{"formula": "tetragonal copper nickel tin sulfide", "sg": "I-4, no. 82", "case": "biaxially strained by -2.25% in the (001) plane, cell otherwise fixed", "xc": "DFT (PBE)", "DOS within ~0.2 eV of E_F [states/eV per atom]": 0.697, "largest on-site spin moment [μB]": 0.000}
{"formula": "trigonal SnSi5C6", "sg": "P3m1, no. 156", "case": "at 3 GPa", "xc": "PW91", "hole effective mass (harmonic mean over directions) [mₑ]": 0.621}
{"formula": "monoclinic RuIrSi2", "sg": "P21, no. 4", "xc": "DFT (PBE)", "DOS within ~0.2 eV of E_F [states/eV per atom]": 0.681}
{"formula": "tetragonal AgCuAl6", "sg": "P4/mmm, no. 123", "case": "(001) plane strained biaxially by +0.8%", "xc": "EAM (force field)", "volume [Å^3/atom]": 16.2}
{"formula": "rhombohedral MgZnO2", "sg": "R-3m, no. 166", "xc": "DFT (PBEsol)", "hole effective mass (harmonic mean over directions) [mₑ]": 1.167}
{"formula": "hexagonal TiMo3N4", "sg": "P-6m2, no. 187", "xc": "PET-OMat-S (machine-learned potential)", "elastic stiffness coefficient c44 [GPa]": 212.7}
{"formula": "cubic trinickel aluminide", "sg": "Fm-3m, no. 225", "lab value": "Ni3Al (Cu3Au type, Pm-3m): band gap 0 eV (a metal, no gap)", "xc": "DFT (PBEsol)", "calculated E_gap [eV]": 0.00}
{"formula": "WO3", "sg": "Pm-3m", "case": "-0.75% biaxial strain in the (110) plane", "xc": "DFT (PBE)", "remark": "doubtful", "hole effective mass (harmonic mean over directions) [mₑ]": 1.620}
{"formula": "marcasite FeTe2", "sg": "Pnnm", "case": "-2% uniaxial strain along [010]", "xc": "PET-OMat-S (machine-learned potential)", "lowest zone-center optical phonon frequency (negative if imaginary) [cm^-1]": 98.65}
{"formula": "tetragonal Rb4HCl3", "sg": "P4/mmm, no. 123", "case": "(100) plane strained biaxially by -0.5%", "xc": "PBEsol+D3", "volume [Å^3/atom]": 33.5}
{"formula": "orthorhombic Pb4S2SeTe", "sg": "Cmmm, no. 65", "case": "+1% [010] uniaxial strain", "xc": "DFT (PBEsol)", "calculated E_gap [eV]": 0.00}
{"formula": "orthorhombic BaFe2S3", "sg": "Cmcm, no. 63", "xc": "PET-OMat-S (machine-learned potential)", "enthalpy of formation [eV per atom]": -1.00}
{"formula": "orthorhombic RuWO5", "sg": "Amm2, no. 38", "case": "(010) plane strained biaxially by +2.25%", "xc": "r2SCAN+rVV10", "DOS within ~0.2 eV of E_F [states/eV per atom]": 0.299}
{"formula": "L10 iron palladium", "sg": "P4/mmm, no. 123", "case": "AFM, alternating (100) planes", "lab value": "Fe0.5Pd0.5 (alloy, Fm-3m): saturation moment per atom 1.586 μB", "xc": "DFT (PBE)", "net magnetization [μB/atom]": 0.00}
{"formula": "tetragonal titanium aluminide", "sg": "P4/nmm, no. 129", "case": "+2% [110] uniaxial strain", "xc": "DFT (PBEsol)", "DOS within ~0.2 eV of E_F [states/eV per atom]": 0.939, "tension-positive uniaxial stress [GPa]": 1.584}
{"formula": "monoclinic Mg2CdZnSe4", "sg": "Pm, no. 6", "case": "+1% [100] uniaxial strain", "xc": "r2SCAN+D3(BJ)", "ΔE vs. the undeformed cell [meV/atom]": 0.560, "tension-positive uniaxial stress [GPa]": 0.709}
{"formula": "tetragonal RuAl2", "sg": "I4/mmm, no. 139", "case": "-1% [100] uniaxial strain", "xc": "MACE-MPA-0 (machine-learned potential)", "remark": "without LO-TO splitting", "ω_max(Γ) [cm^-1]": 420}
{"formula": "hexagonal WReS4", "sg": "P-6m2, no. 187", "xc": "vdW-DF-cx", "DOS within ~0.2 eV of E_F [states/eV per atom]": 0.590}
{"formula": "ZrSnSe4", "case": "free-standing 2D crystal, biaxially strained in plane by -1%", "xc": "DFT (PBEsol)", "calculated E_gap [eV]": 0.00}
{"formula": "orthorhombic ZrPtSi", "sg": "Pnma, no. 62", "case": "(001) plane strained biaxially by +2.25%", "xc": "DFT (PBEsol)", "ΔE vs. the undeformed cell [meV/atom]": 17.38, "direction-averaged in-plane stress σ_ip (positive for tension) [GPa]": 7.457}
{"formula": "InGa3Al2N6", "sg": "P-4m2", "case": "-2.25% biaxial strain in the (110) plane", "xc": "r2SCAN+D3(BJ)-ATM", "volume [Å^3/atom]": 11.3}
{"formula": "monoclinic BaSnS2", "sg": "P21/c, no. 14", "case": "(010) plane strained biaxially by +3%", "lab value": "unstrained BaSnS2 (P21/c): volume 28.57 Å³/atom (diffraction)", "xc": "PET-OMat-S (machine-learned potential)", "volume [Å^3/atom]": 32.3}
{"formula": "tetragonal TaMoCuAl5", "sg": "P4/mmm, no. 123", "xc": "DFT (PBEsol)", "DOS within ~0.2 eV of E_F [states/eV per atom]": 0.423, "isotropic shear modulus μ (Hill approximation) [GPa]": 94.47, "E_VRH [GPa]": 233.3, "elastic stiffness coefficient c11 [GPa]": 229.0, "elastic stiffness coefficient c12 [GPa]": 147.8, "elastic stiffness coefficient c13 [GPa]": 73.46}
{"formula": "galena (PbS)", "sg": "Fm-3m", "lab value": "smallest direct gap 0.41 eV (rocksalt, 300 K)", "xc": "GW (G0W0@LDA)", "calculated min. direct gap [eV]": 0.925}
{"formula": "CeSb", "sg": "Fm-3m", "case": "+2% biaxial strain in the (001) plane, other dimensions held", "xc": "DFT-LDA", "remark": "doubtful", "DOS within ~0.2 eV of E_F [states/eV per atom]": 3.956, "electron spin polarization in an energy window around E_F [%]": 95.86}
{"formula": "monoclinic AlCo", "sg": "C2/m, no. 12", "xc": "DFT (PBEsol)", "DOS within ~0.2 eV of E_F [states/eV per atom]": 1.025, "electron spin polarization in an energy window around E_F [%]": -33.68, "largest on-site spin moment [μB]": 0.716}
{"formula": "hexagonal YCo3B2", "sg": "P6/mmm, no. 191", "case": "(0001) plane strained biaxially by +3%", "lab value": "unstrained YCo3B2 (P6/mmm): volume 11.01 Å³/atom (diffraction)", "xc": "DFT (PBE)", "volume [Å^3/atom]": 11.2}
{"formula": "tetragonal EuSrS2", "sg": "P4/mmm, no. 123", "xc": "PBE+U", "largest on-site spin moment [μB]": 6.727}
{"formula": "trigonal Ga6N5P", "sg": "P3m1, no. 156", "xc": "DFT (PBEsol)", "volume [Å^3/atom]": 12.6}
{"formula": "cubic Li2MgHg", "sg": "Fm-3m, no. 225", "xc": "PET-MAD-S 1.6 (machine-learned potential)", "enthalpy of formation [eV per atom]": -0.25}
{"formula": "Pb2SnTiO6", "sg": "P4mm", "xc": "DFT (PBE)", "volume [Å^3/atom]": 13.8}
{"formula": "HfTi2NbSi8", "sg": "Amm2", "xc": "PET-OMAD-S (machine-learned potential)", "volume [Å^3/atom]": 14.6}